Computed values

Experimentally, SnO2 (P42/mnm) has an electron affinity of 4.9 eV.
Task: estimate the LAK result for a (001) slab of alpha-PbO2-type tin(IV) oxide (slab thickness = 5.3 Å).
Answer: electron affinity 6.19 eV

Measurements on FePt (P4/mmm) find a volume of 13.80 Å³/atom (diffraction).
Q: What does PBEsol give for L10 iron platinum in P4/mmm, tetragonal?
A: The volume is 13.4 Å³ per atom.

Task: estimate the PBE result for V_Cr× in chromium(III) nitride (CrN) in I4/mmm, tetragonal (32-atom supercell, Cr-rich conditions).
Answer: defect formation energy 1.62 eV

Experimentally, In2Ge2O7 (C2/m) has a = 6.647, b = 8.773, c = 4.918 Å (300 K, X-ray diffraction, on the paper's own axes).
Task: estimate the PBEsol result for thortveitite-type indium digermanate.
Answer: lattice constant a 6.623 Å, lattice constant b 8.906 Å, lattice constant c 4.983 Å, density 5.621 g/cm³, mean distance to the nearest neighbour 1.836 Å and β of the conventional cell 101.8 °

Measurements on Bi2Te3 (R-3m) find an ionisation energy of 5.3 eV (photoemission threshold).
Task: estimate the HSE06@PBE result for an isolated sheet of dibismuth tritelluride (Bi₂Te₃) in R-3m, rhombohedral (1 layer thick).
Answer: ionization potential 5.67 eV

In the lab, HfSiO4 (amorphous) shows a band gap of 6.0 eV.
Q: What does PBE give for reidite-type hafnium(IV) silicate?
A: The theoretical band gap is 4.95 eV.

Task: estimate the PBE+D3(BJ) result for an isolated sheet of SnSSe in P3m1, trigonal (5 monolayers) (remark: doubtful).
Answer: ionization potential 6.23 eV

Task: estimate the RPBE result for Mo substituting for Nb in Au3NbSe3S in R3m (1 in 4).
Answer: net spin moment of the cell 0.926 μB and largest spin moment on one atom 0.687 μB

Q: What does LDA give for ordered TiGe₀.₅Si₁.₅ in C2, monoclinic (remark: doubtful: it includes the strain energy of another functional's geometry)?
A: The energy of formation is -0.61 eV per atom.

Q: What does PBEsol give for Cd_Tl in TlMo₃Te₃ in P6₃/m, hexagonal (1-in-4 replacement)?
A: The lattice constant a is 9.367 Å, the lattice constant c is 4.570 Å, the mean distance from the doped site to its 9 nearest neighbours is 3.496 Å and the change in volume per atom is -0.503 %.

Task: estimate the PBEsol result for the (100) surface of CoNiB2 in P21/m (7.4 Å film).
Answer: surface energy 2.92 J/m²

Task: estimate the PBE0@PBE result for a (11-20) slab of barium hafnium sulfide (BaHfS₃) in P3m1, trigonal (slab thickness = 8.9 Å).
Answer: ionization potential 5.24 eV